Formula, Space group, System, Functional, Remark, Result, lab value
BaZrO3, I4/mcm, -, r²SCAN+D3(BJ)-ATM, -, formation energy from the elements -3.64 eV per atom, "BaZrO3 (cubic perovskite, Pm-3m): formation enthalpy -1780 kJ/mol (powder, 298.15 K, emf third-law analysis combined with binary oxide data)"
Mg5ZnO6, No. 12, "neutral missing O atom (v_O) (next to 5 Mg and 1 Zn), 36-atom cell, μ_i = μ_i(pure element)", PBEsol+D3(BJ), doubtful: it includes the strain energy of another functional's geometry, E_f 6.57 eV, -
BaGe3, No. 194, "(10-11) surface plane, d_slab = 3.8 Å", PBEsol, -, average nearest-neighbor distance 2.717 Å; geometric slab thickness excluding atomic radii 2.616 Å; minimum interatomic distance 2.539 Å, -
HInO2, No. 31, "(1 0 0) surface plane, d_slab = 16.7 Å", MACE-MPA-0 (machine-learned potential), -, γ_surf 1.15 J/m^2, -
YSc2In2N5, No. 166, "Pb substitutional on In (Pb_In), 1-in-6 replacement", PBEsol, doubtful: it includes the strain energy of another functional's geometry, energy of substitution 2.37 eV, -
ICl3F12, Cm, -, rev-vdW-DF2, -, formation energy from the elements -0.92 eV per atom, -
HfZr4N5, No. 166, -, revTPSS, -, N(E) within ~0.4 eV of E_F 0.329 states/eV per atom, -
Pb3Si2C, No. 119, "(1 0 0) surface plane, d_slab = 4.1 Å", PW91, -, N(E) within ~0.2 eV of E_F 0.163 states/eV per atom, -
W3Ge2Si4, No. 42, "neutral missing Si atom (v_Si) (next to 5 Si and 5 W), calculated in a cell of 27 atoms", PBEsol, -, N(E) within ~0.4 eV of E_F 0.336 states/eV per atom, -
Si2GeO6, No. 21, -, PBE, doubtful: the cell and its end members may not have kept one structure, excess enthalpy over a mechanical mixture of P6222 SiO2 and P6222 GeO2 4.027 meV atom⁻¹, -
CrB2, -, "(11-20) film, about 7 Å thick", PBE, -, N(E) within ~0.2 eV of E_F 0.687 states/eV per atom; largest local magnetic moment (spin contribution) 0.000 μB, -
YSc3Al3N7, No. 160, "Si substitutional on N (Si_N) (site 6 of 7), 14.3% Si substitution", PBEsol, -, unit-cell parameter a 3.071 Å; c-axis lattice parameter 58.10 Å; average nearest-neighbor distance at the 6-coordinate dopant site 2.853 Å; relative change in mean atomic volume 8.914 %, -
WMo, Cmmm, "(010) surface, 11.1 Å film", RPBE, doubtful: it includes the strain energy of another functional's geometry, γ_surf 2.85 J/m^2, -
NbMoSSe3, No. 156, -, LDA, doubtful, N(E) within ~0.4 eV of E_F 0.378 states/eV per atom, -
rock-salt SnAs, Fm-3m, "(110) surface, 6.1 Å film", PBE, doubtful: it includes the strain energy of another functional's geometry, γ_surf 0.55 J/m^2, -
AuCuSn8, C222, -, PET-OMat-S (machine-learned potential), without LO-TO splitting, highest optical phonon frequency at Γ 150 1/cm, -
rutile germanium oxide, No. 136, "(1 0 0) surface plane, d_slab = 6.6 Å", PBE, -, ionization energy 8.53 eV, -
α-ditantalum carbide, No. 164, "(10-10) surface plane, d_slab = 10.8 Å", PBE, -, N(E) within ~0.2 eV of E_F 0.696 states/eV per atom, -
K4NaAgCl6, No. 65, -, PET-OMat-S (machine-learned potential), -, atomic volume 29.3 Å^3/atom, -
Re2RuPtSi2, Pmn21, -, PBE, doubtful: it includes the strain energy of another functional's geometry, formation energy from the elements -0.21 eV per atom, -
lanthanum(III) chloride, -, "(0001)-oriented film, film thickness ~9 Å", PBE, -, unit-cell parameter a 7.593 Å; average nearest-neighbor distance 2.813 Å; vertical distance between the top and bottom atoms 7.052 Å, -
TiMoC2, No. 166, "(10-10) surface plane, d_slab = 5.3 Å", SevenNet-0 (machine-learned potential), -, γ_surf 3.09 J/m^2, -
YSc5N6, No. 12, "(1 0 0) surface plane, d_slab = 20.6 Å", r2SCAN, -, electron affinity (EA) 3.73 eV, -
NaNb2O5, No. 65, -, PBEsol, -, atomic volume 12.1 Å^3/atom, -